## (101) tetragonal cupric oxide surface (space group P42/mmc, No. 131), 10.2 Å thick film
PW91 results
work function: 5.5 eV
expt.: CuO (C2/c): work function = 5.34 eV (photoemission)

## ZnLi, (111)-oriented film, film thickness ~14 Å
DFT (PBE) results
work function: 4.1 eV

## (100) tetragonal diplatinum silicide surface (space group I4/mmm, No. 139), 11.8 Å thick film
DFT (PBEsol) results
work function: 5.3 eV
expt.: Pt2Si (I4/mmm): work function = 5.17 eV (photoemission in ultrahigh vacuum)

## (11-20) hexagonal WVN2 surface (space group P-6m2, No. 187), 4.2 Å thick film
DFT (PBE) results
work function: 4.1 eV

## (100) tetragonal MoGeSi surface (space group I4mm, No. 107), 8.2 Å thick film
DFT (PBEsol) results
work function: 4.8 eV

## ZrTiPTe2, neutral vacant Ti site (VTi) in a sheet, 35 atoms per supercell
DFT (PBEsol) results
remark: doubtful
work function: 5.2 eV

## (0001) hexagonal IrMn3 surface (space group P63/mmc, No. 194), 8.0 Å thick film
DFT (PBEsol) results
remark: doubtful
work function: 5.1 eV

## Cu2Al3 (space group P-3m1), (10-10) surface, 3.6 Å film
PBE+D3(BJ) results
work function: 4.3 eV

## Ni2Y2Ge, (100)-oriented film, thickness t ≈ 8 Å (ordered-cell indices), Cu substitution at the outermost Ni sites
DFT (PBEsol) results
work function: 3.7 eV

## IrMoO5 (space group Amm2), (010) surface, 3.9 Å film
DFT (PBE) results
work function: 5.8 eV

## CuAg2, (0001)-oriented film, approximately 13 Å thick, {111} in cubic notation
r2SCAN meta-GGA results
remark: doubtful: the k-mesh, or the interpolation on it, may be too coarse
work function: 4.3 eV

## (100) monoclinic Pd4Co3 surface (space group C2/m, No. 12), 15.7 Å thick film
DFT-LDA results
work function: 5.1 eV